Simulation summary

Experimentally, CdSnP2 (I-42d) has a band gap of 1.17 eV (chalcopyrite). With evGW0, we obtain for chalcopyrite cadmium tin phosphide a computed band-gap energy of 1.2 eV.
With HSE06 hybrid DFT, we obtain for CrGeO₄ in I4₁md a computed band-gap energy of 1.1 eV.
In experiments on MnFe2O4 (Fd-3m), the band gap is 1.5 eV (nanostructure, 6 nm, diffuse reflectance). With r2SCAN meta-GGA, we obtain for spinel manganese ferrite a computed band-gap energy of 0.0 eV.
Calculations on lanthanum arsenate in I4₁/amd with DD-r²SCANH with spin-orbit coupling yield a computed band-gap energy of 7.7 eV.